First-principles data

LiZnPSe4 (I-4), at the lattice parameters of LiZnPS4 by r2SCAN0 → calculated smallest direct gap 3.752 eV
CsAcSSe (R3m) by MGGAC → calculated smallest direct gap 3.597 eV
MgCdSTe (P3m1), +1% [0001] uniaxial strain, lateral dimensions fixed by HSEsol → calculated smallest direct gap 1.426 eV, energy relative to the unstrained cell 0.612 meV/atom, uniaxial stress, positive in tension 0.836 GPa
Hg4SSeTe2 (P3m1) by M08-HX → calculated smallest direct gap 1.844 eV
Y2Sc2GaN5 (Immm) by PBEsol → calculated smallest direct gap 0.677 eV
CaIrO3-type MgGeO3, +0.75% strain applied along the [010] axis by HSE06 → calculated smallest direct gap 4.709 eV [measured: unstrained MgGeO3 (Pbca): optical gap = 5.68 eV (polycrystal, 295 K, diffuse reflectance)]
CrP2 (P-6m2) by MS2 → calculated smallest direct gap 0.278 eV
γ-LiBO2 by WC → calculated smallest direct gap 7.374 eV [measured: LiBO2 (P21/c): optical gap = 7.56 eV (vacuum-UV transmission cutoff)]
Al4As3Bi (P-43m), at the lattice parameters of Ga4As3Bi by HSE06 → calculated smallest direct gap 1.001 eV
NaAgGa2Te4 (I-4) by r2SCAN → calculated smallest direct gap 1.185 eV
Al2Se2Te (I41md), pressure: 4 GPa by HSE06 → calculated smallest direct gap 3.125 eV
CsLuSSe (R3m) by BLYP → calculated smallest direct gap 2.345 eV
SnS2 (Fd-3m) by PBEsol → calculated smallest direct gap 1.161 eV [measured: SnS2 (CdI2 type, P-3m1): smallest direct gap = 2.88 eV (single crystal, forbidden direct transitions, optical absorption)]
AcSBr (P4/nmm), +1.2% strain applied along the [001] axis by HSE06 → calculated smallest direct gap 4.479 eV, energy relative to the unstrained cell 1.101 meV/atom, uniaxial stress, positive in tension 0.899 GPa
HgMgSe2 (Pmc21), +3.6% biaxial (001) strain at constant perpendicular cell length by HSE06 → calculated smallest direct gap 1.369 eV, energy relative to the unstrained cell 23.55 meV/atom, mean in-plane stress, positive in tension 3.486 GPa
AuAgCl6 (R-3), -1.5% biaxial strain in the (0001) plane, other dimensions held by DD-PBE0 (remark: doubtful: the step to a band edge, which was taken from another method's bands, may not hold here) → calculated smallest direct gap 1.276 eV
SO2 (P21), pressure: 6 GPa by TM → calculated smallest direct gap 2.678 eV
Pb2HgS3 (C2/m) by AM05 → calculated smallest direct gap 0.970 eV
Pb2Zn2STe2Se (Pm) by r2SCAN → calculated smallest direct gap 1.314 eV
RbTaO3 (Pm-3m), on the lattice of KTaO3 by HISS+SOC → calculated smallest direct gap 4.528 eV
LiNbPtZn (F-43m) by LDA → calculated smallest direct gap 0.798 eV
Cu2SnO2 (C2/c), at the lattice parameters of Cu2PbO2 by HSE06 → calculated smallest direct gap 2.160 eV
Ca4PbTe5 (I4/mmm), pressure: 2 GPa by HSE06 → calculated smallest direct gap 1.656 eV
β-PbO2 (P42/mnm) by HISS → calculated smallest direct gap 1.617 eV